DFT results

rSCAN run on 4H-SiC in P6₃mc, P63mc before relaxation finished: theoretical smallest direct gap = 3.811 eV; vs experiment: SiC (3C, F-43m): smallest direct gap 6.0 eV (298 K)
DFT-PBE run on orthorhombic C3 Pb5 in Pmm2 finished: density of states within about 0.2 eV of the Fermi level = 0.325 states/eV per atom
DFT-PBEsol run on rhombohedral Ca1 H3 Hg1 in R3c finished: density of states within about 0.2 eV of the Fermi level = 0.184 states/eV per atom
DFT-r2SCAN run on cubic Co1 Cu2 Sn1 in Fm3̄m (remark: doubtful) finished: energy of formation = 0.27 eV/atom
DFT-PBEsol run on tetragonal Bi2 O2 Se1 in I4/mmm, under uniaxial strain of +1.5% in the [001] direction, other dimensions fixed (remark: without LO-TO splitting) finished: top optical phonon = 437 cm-1
MACE-MPA-0 (machine-learned potential) run on ScBiAl2O6 in R32 finished: energy of formation = -2.73 eV/atom
DFT-PBE run on CaZnO2 in R-3m (remark: doubtful: it includes the strain energy of another functional's geometry) finished: energy of formation = -2.05 eV/atom
r²SCAN+rVV10 run on Zr2CN in R-3m finished: density of states within about 0.4 eV of the Fermi level = 0.243 states/eV per atom
DFT (LDA) run on tetragonal K1 O3 Sn1 in P4mm finished: density of states within about 0.2 eV of the Fermi level = 0.988 states/eV per atom
GFN1-xTB (tight binding) run on zinc-blende InAs, under biaxial strain of -0.8% in the (001) plane finished: volume = 28.0 Å³/atom; vs experiment: unstrained InAs (F-43m): volume 27.79 Å³/atom (diffraction)
DFT-PBE run on monoclinic Ge1 O6 Si2 in C2 finished: theoretical smallest direct gap = 4.785 eV
DFT-PBEsol run on Sr3Ca3Au2Hg2 in Amm2, +2% biaxial strain in the (001) plane finished: volume = 30.9 Å³/atom
DFT-PBEsol run on rhombohedral Mo1 Ru11 in R32 finished: density of states within about 0.4 eV of the Fermi level = 0.891 states/eV per atom
MACE-MPA-0 (machine-learned potential) run on hexagonal Sc1 Y1 in P6̄m2 finished: energy of formation = 0.05 eV/atom
DFT-PBE run on rhombohedral Ge3 Sn2 in R3̄m, under biaxial strain of +0.8% in the (0001) plane finished: lattice constant a = 4.369 Å, lattice constant c = 52.91 Å, density = 5.188 g/cm³, mean distance to the nearest neighbour = 2.609 Å, shortest distance from Sn to its first shell of neighbours = 2.680 Å, longest distance from Sn to its first shell of neighbours = 2.882 Å
DFT (LDA) run on tetragonal Ga2 Ge1 Sn1 Ti2 in P4mm finished: theoretical band gap = 0.00 eV
DFT-PBE run on monoclinic C5 Ge2 Sn5 in Cm finished: mean distance from the Sn site to its first shell of neighbours = 2.483 Å
GLLB-SC run on monoclinic Cd3 Se2 Te2 Zn1 in Cm, under uniaxial strain of -3% in the [001] direction, other dimensions fixed finished: mean electron mass = 0.09 m_e
DFT (LDA) run on Sc3Ta3Bi2 in Amm2, at 2 GPa finished: density of states within about 0.2 eV of the Fermi level = 1.000 states/eV per atom
PET-OMat-S (machine-learned potential) run on Pt3CoNi8 in Pmmm finished: volume = 12.1 Å³/atom
rigid-ion Morse (force field) run on monoclinic O8 Si3 Sn1 in C2 finished: volume = 14.8 Å³/atom
DFT-r2SCAN run on tetragonal Al2 Ba1 Hf1 O6 in P4/mmm finished: mean electron mass = 0.58 m_e
HSE06@PBE run on Te2 W1, ultrathin sheet (remark: doubtful: the step to a band edge, which was taken from another method's bands, may not hold here) finished: theoretical band gap = 1.74 eV
SevenNet-0+D3(BJ) (machine-learned potential) run on YInN2 in P21/m, +1.5% biaxial strain in the (010) plane finished: volume = 13.9 Å³/atom